Computed values

TiSiC2 [P3m1] by LDA (remark: doubtful) -> hole mass (harmonic mean over directions) 1.450 m_e
Ni2CaSi2 [I4/mmm] by vdW-DF-cx -> volume 15.0 Å³ per atom
Sr3MgNb2O9 [P-3m1] by PBE -> density 5.190 g/cm³, mean distance to the nearest neighbour 2.145 Å, lattice constant a 5.705 Å, lattice constant c 7.004 Å, mean distance from the Sr site to its 12 nearest neighbours 2.855 Å [experimental value: density = 5.378 g/cm³ (hexagonal perovskite, ceramic, X-ray density), a = 5.638, c = 6.92 Å (hexagonal perovskite, ceramic, 298 K)]
VGaCGe [R3m] by PBEsol (remark: doubtful) -> energy of formation 0.50 eV per atom
TiVO4 [I41md], +2.25% biaxial strain in the (001) plane, other dimensions held by PBEsol -> mean distance to the nearest neighbour 1.851 Å, shortest distance from O to its first shell of neighbours 1.841 Å, longest distance from O to its first shell of neighbours 2.095 Å
InScN2 [R-3m] by MACE-MPA-0+D3(BJ) (machine-learned potential) -> volume 11.8 Å³ per atom
Cd2HgZnS4 [P3m1], +0.8% biaxial strain in the (0001) plane by PBE+D3(BJ) -> mean electron mass 0.09 electron masses
Sn2TaS4Se2 [P-3m1] by optB88-vdW -> density of states within about 0.2 eV of the Fermi level 0.258 states/eV per atom
CoAs3 [Im-3], on the lattice of CoP3 by r2SCAN -> calculated smallest direct gap 0.632 eV [experimental value: unstrained CoAs3 (skutterudite, Im-3): band gap = 0.25 eV (approximate)]
PtSe2, 2D form by PET-OMAD-S (machine-learned potential) (remark: without LO-TO splitting) -> top optical phonon 237 cm⁻¹
LuYSi2O7 [C2], [010] axis strained uniaxially by +2.25% by HSE06@PBE -> calculated smallest direct gap 6.680 eV
NbTaC2 [P4/mmm], in the TaNbN2 lattice by r2SCAN -> density of states within about 0.2 eV of the Fermi level 0.304 states/eV per atom
TaLaBa2O6 [C2/m], -2% (001) biaxial strain by PBEsol -> lattice constant a 10.28 Å, lattice constant b 5.941 Å, lattice constant c 6.187 Å, density 7.316 g/cm³, mean distance to the nearest neighbour 2.179 Å, shortest distance from Ta to its first shell of neighbours 1.995 Å
FeCo3 [C2/m], +2.4% (001) biaxial strain by WC -> net moment 1.83 μB per atom
Rb3NaH4 [Pmmm], [010] axis strained uniaxially by +1% by LDA -> mean electron mass 0.45 electron masses
Ca2CrO4 [I4/mmm], +3% biaxial strain in the (001) plane by PBE -> density of states within about 0.2 eV of the Fermi level 0.507 states/eV per atom, spin polarisation near the Fermi level 99.59 %, largest spin moment on one atom 1.829 μB, energy relative to the unstrained cell 16.47 meV/atom, mean in-plane stress, positive in tension 6.685 GPa
VTiS4 [P-3m1], -0.8% (0001) biaxial strain by PBE+D3(BJ) -> net moment 0.09 μB per atom
Ti [Fm-3m] by SevenNet-l3i5 (machine-learned potential) -> volume 17.3 Å³ per atom [experimental value: Ti (P63/mmc): volume = 17.66 Å³/atom (diffraction)]
Sn2Cu5Ag [Pm], [001] axis strained uniaxially by +2.4% by PBE -> density of states within about 0.2 eV of the Fermi level 0.248 states/eV per atom, energy relative to the unstrained cell 1.954 meV/atom, uniaxial stress, positive in tension 1.696 GPa
K2AgCl3 [P-3m1] by PBEsol -> energy of formation -1.44 eV per atom
Al3NiGd [I4mm] by MACE-MPA-0 (machine-learned potential) (remark: without LO-TO splitting) -> top optical phonon 348 cm⁻¹
MoWS4, 2D form, ε_biax = +1% in plane by Stillinger-Weber (force field) -> energy relative to the unstrained cell 2.471 meV/atom, mean in-plane stress, positive in tension 1.370 N/m
rock-salt BiY by PBEsol -> density of states within about 0.2 eV of the Fermi level 0.153 states/eV per atom, mean Fermi velocity 7.386 10⁵ m/s, melting point 1937 K [experimental value: melting point = 2293 K]
PdPtSi2 [Pmn2_1], at 6 gigapascals by r2SCAN -> longest distance from Pd to its first shell of neighbours 2.883 Å, change in volume -3.079 %